Simulation summary

At the HSE06+D3(BJ) level, scandium at the aluminum position in AlN (F-43m) (1 in 27) shows a theoretical widest gap near the Fermi level of 4.531 eV and a theoretical gap between filled and empty levels of 4.531 eV. As measured, undoped AlN (zinc blende, F-43m) has a band gap of 5.34 eV (indirect).
At the PBEsol level, P substituting for Si (site 3 of 7) in GeSi7 (P1) (1 in 28) shows a theoretical widest gap near the Fermi level of 0.448 eV and a theoretical gap between filled and empty levels of 0.000 eV.
At the r²SCAN level, hexagonal diamond Si (P6_3/mmc) shows a theoretical widest gap near the Fermi level of 0.618 eV and a theoretical gap between filled and empty levels of 0.618 eV. Measurements on Si (P63/mmc) find a band gap of 1.2 eV (4-layer polytype, optical transmission).
At the HSE06 level, MgCd2Se3 (P3m1) shows a theoretical widest gap near the Fermi level of 1.897 eV and a theoretical gap between filled and empty levels of 1.897 eV.
According to revPBE+D3(BJ), aluminum at the mercury position (site 3 of 3) in ZnHgS2 (P3m1) (1 in 9) has a theoretical widest gap near the Fermi level of 0.491 eV and a theoretical gap between filled and empty levels of 0.000 eV.
According to HSE03, a neutral sulfur vacancy in rock-salt MgS (32-atom cell) has a theoretical widest gap near the Fermi level of 1.764 eV and a theoretical gap between filled and empty levels of 1.764 eV.
According to HSE06@PBE, ferroelectric NaNO2 has a theoretical widest gap near the Fermi level of 4.340 eV and a theoretical gap between filled and empty levels of 4.340 eV. When it is measured, the optical gap is 3.14 eV (293.15 K, optical absorption edge).
At the HSEsol level, aluminum at the chromium position in a sheet of GeCrTe3 (16.7% Al) shows a theoretical widest gap near the Fermi level of 1.132 eV, a theoretical gap between filled and empty levels of 1.132 eV, a net spin moment of the cell of 15 μB and a largest spin moment on one atom of 3.364 μB.
According to SCAN, a neutral arsenic vacancy (next to 3 Ga and 1 In) in AlGa2InAs4 (Pm) (32-atom cell) (remark: doubtful) has a theoretical widest gap near the Fermi level of 0.380 eV.
At the BLYP level, Ni substituting for Co in half-Heusler HfCoBi (F-43m) (1 in 8) shows a theoretical widest gap near the Fermi level of 1.021 eV and a theoretical gap between filled and empty levels of 0.000 eV.
At the PBEsol+D3(BJ) level, 2H β-GaSe shows a theoretical widest gap near the Fermi level of 0.720 eV and a theoretical gap between filled and empty levels of 0.720 eV. In the lab, it shows a band gap of 2.01 eV (295 K, photoluminescence peak).
At the PBEsol level, NiAs-type MgTe shows a theoretical widest gap near the Fermi level of 0.842 eV and a theoretical gap between filled and empty levels of 0.842 eV. In the lab, MgTe (phase not stated) shows a band gap of 3.49 eV.
According to PBE+D3(BJ), an ultrathin sheet of SnO has a theoretical widest gap near the Fermi level of 3.022 eV and a theoretical gap between filled and empty levels of 3.022 eV.
According to HSE06, Ga3InSe4 (P3m1) (under -1% of biaxial strain in the (0001) plane) has a theoretical widest gap near the Fermi level of 1.623 eV and a theoretical gap between filled and empty levels of 1.623 eV.
At the revPBE level, GaP shows a theoretical widest gap near the Fermi level of 1.732 eV and a theoretical gap between filled and empty levels of 1.732 eV. As measured, it has a band gap of 2.25 eV (zincblende, 300 K).
At the PBE level, iodine at the sulfur position (site 1 of 5) in CdMg4S5 (R3m) (20% I) shows a theoretical widest gap near the Fermi level of 1.241 eV and a theoretical gap between filled and empty levels of 0.000 eV.
According to r²SCAN, ZnCd6S7 (P1) has a theoretical widest gap near the Fermi level of 1.681 eV and a theoretical gap between filled and empty levels of 1.681 eV.
According to PBE, Sn substituting for Ga in ScGaAl2O6 (R3) (1 in 4) has a theoretical widest gap near the Fermi level of 3.459 eV and a theoretical gap between filled and empty levels of 0.000 eV.
At the r2SCAN+rVV10 level, a neutral aluminum-on-indium antisite defect in Al3InO6 (R3) (40-atom cell) shows a theoretical widest gap near the Fermi level of 4.663 eV and a theoretical gap between filled and empty levels of 4.663 eV.
At the PW91 level, β-Y2Si2O7 shows a theoretical widest gap near the Fermi level of 4.878 eV and a theoretical gap between filled and empty levels of 4.878 eV.
At the PBEsol level, a neutral indium vacancy in Al2InScO6 (R3) (40-atom cell) shows a theoretical widest gap near the Fermi level of 3.282 eV and a theoretical gap between filled and empty levels of 0.000 eV.
According to PBE+D3(BJ), Sn3S2Se4 (Cm) has a theoretical widest gap near the Fermi level of 0.601 eV and a theoretical gap between filled and empty levels of 0.601 eV.
At the HSE06@PBE level, MoWO4 (P-6m2) shows a theoretical widest gap near the Fermi level of 1.228 eV and a theoretical gap between filled and empty levels of 1.228 eV.
According to PBEsol, AlGaSc2O6 (R3) has a theoretical widest gap near the Fermi level of 4.817 eV and a theoretical gap between filled and empty levels of 4.817 eV.